Crystal	Symmetry	System	Method	Remark	Result	experiment
TiMo2	Fmmm	(010) surface, 4.6 Å film	DFT (LDA)	-	calculated band gap 0.0 eV	-
CdKSb	P4/nmm	(100)-oriented surface, 4.8 Å thin film	DFT-r2SCAN	-	average nearest-neighbor distance 3.053 angstrom; slab thickness d between the centres of the outermost atoms 2.912 angstrom; minimum atomic pair distance r_min 2.837 angstrom	-
ordered Bi₂Se₀.₅Te₂.₅	P2/m	2D sheet, 2-layer-thick film	PBE+D3(BJ)	-	ionization potential (IP) 5.0 eV	-
ordered Si₀.₅Ge₀.₅	P2₁	V_Si⁰ defect (site 1 of 8), 32-atom simulation cell, Ge-rich chemical potentials	DFT-PBE	doubtful	E_f 3.2 eV	-
alpha-beryllium chloride	-	Te_Cl defect, 12.5% Te doping	HSE06@PBE	-	calculated maximum gap around the Fermi energy 3.699 eV; calculated gap between the highest occupied and lowest unoccupied levels 1.668 eV; total spin magnetic moment of the cell 1 μ_B; largest local spin magnetic moment μ_spin 0.375 μ_B	-
NbVN₂	Cmc2₁	(110)-oriented surface, 3.9 Å thin film	DFT-PBEsol	-	calculated band gap 0.0 eV	-
PZT 50/50	P4mm	-	DFT (LDA)	-	volume 13 Å³ per atom	-
BiSbS₃	-	V_Sb⁰ defect in a sheet, 20-atom cell, chemical potentials of the pure elements	DFT-PBE	-	E_f 3.1 eV	-
TiRuO4	P-421m	-	DFT-r2SCAN	-	unit cell dimension a 4.611 angstrom; c-axis lattice parameter 5.912 angstrom	-
C49 hafnium disilicide	Cmcm	V_Hf⁰ defect, 30-atom simulation cell, Hf-rich chemical potentials	LAK	doubtful: it includes the strain energy of another functional's geometry	E_f 2.9 eV	-
ordered Sn₀.₂₅Si₀.₂₅Ge₀.₅	R3m	(11-20)-oriented surface, d_slab = 8.2 Å, hydrogen termination	DFT-PBEsol	-	ionization potential (IP) 4.5 eV	-
cubic rubidium hexaiodoplatinate	-	(111)-oriented surface, 19.3 Å thin film	DFT (LDA)	-	ionization potential (IP) 5.5 eV	-
In₂ZnGeO₆	R-3	-	PBE0@PBE	-	calculated maximum gap around the Fermi energy 3.497 eV; calculated gap between the highest occupied and lowest unoccupied levels 3.497 eV	-
CdZn₄MgO₆	Cm	-	SevenNet-0 (machine-learned potential)	-	formation energy per atom -1.6 eV atom⁻¹	-
Mo₂WSi₆	C222	(001)-oriented surface, 19.6 Å thin film	DFT (LDA)	-	E_vac − EF 4.4 eV	-
hexagonal cadmium telluride	-	Teᵢ⁰ defect, 36 atoms per supercell	HSE06@PBE	-	calculated maximum gap around the Fermi energy 1.122 eV; calculated gap between the highest occupied and lowest unoccupied levels 1.122 eV	CdTe (P63mc): band gap 1.47 eV (film, UV-Vis absorption)
Sn₆CuAu₅	R-3	-	DFT-r2SCAN	-	DOS within ~0.4 eV of EF 0.321 states/eV per atom	-
ordered W₀.₅Mo₀.₅N	P3m1	(11-20)-oriented surface, 4.4 Å thin film	SevenNet-0 (machine-learned potential)	-	E_surf 1.2 J m-2	-
ordered Hg₀.₅Zn₀.₅S	P3m1	Hg_Zn⁰ defect, 36-atom cell, chemical potentials of the pure elements	PET-OMAD-S (machine-learned potential)	-	E_f 1.2 eV	-
AlBN₂	-	(010) slab, with a thickness of about 10 Å, orientation given in the ordered crystal's own axes	DFT-r2SCAN	-	electron affinity (EA) 2.9 eV	-
α-vanadia	Pmmn	(010)-oriented surface, 11.7 Å thin film	DFT (LDA)	-	electron affinity (EA) 5.9 eV	V2O5 (Pmmn): electron affinity 6.46 eV
GaTlSeTe	R3m	-	rev-vdW-DF2	-	calculated gap between the highest occupied and lowest unoccupied levels 0.000 eV	-
boron nitride	-	Si_N defect in a sheet, substituted fraction x = 1/16	HSE06@PBE	-	calculated maximum gap around the Fermi energy 2.541 eV; calculated gap between the highest occupied and lowest unoccupied levels 2.037 eV; total spin magnetic moment of the cell 1 μ_B; largest local spin magnetic moment μ_spin 0.252 μ_B	-
ordered Ge₀.₂₅Si₀.₇₅O₂	Immm	(001)-oriented surface, 9.2 Å thin film	DFT-PBE	-	E_surf 1.0 J m-2	-